DFT results

Formula & Symmetry & Theory & Calculated Eg [eV] & observed \\
\hline
åkermanite-type Sr2CoSi2O7 & - & HSE06 hybrid DFT & 4.50 & - \\
Na2SrTeI2 & P4/nmm & HSE06 hybrid DFT & 2.81 & - \\
PbPt4Te3 & Pm & r2SCAN-L & 0.00 & - \\
monoclinic GaAlO3 & - & HSE06 hybrid DFT & 5.20 & GaAlO3 (alloy, R-3c): band gap 6.45 eV (film, XPS energy-loss onset) \\